Computed values

HSE06 gives digallium pentatelluride (I4/m) a theoretical electronic band gap of 1.35 eV. In the lab, Ga2Te5 (I4/m) shows a smallest direct gap of 1.36 eV (film, optical absorption corrected for scattering).
LAK predicts that LiPbH3 (Pm-3m) (using the LiBaH3 cell parameters) has a VRH Poisson's ratio of 0.115, a longitudinal sound velocity vl (polycrystalline) of 3.207 km/s, a vt (polycrystal) of 2.115 km/s and a Debye temperature from elastic constants of 290.6 K.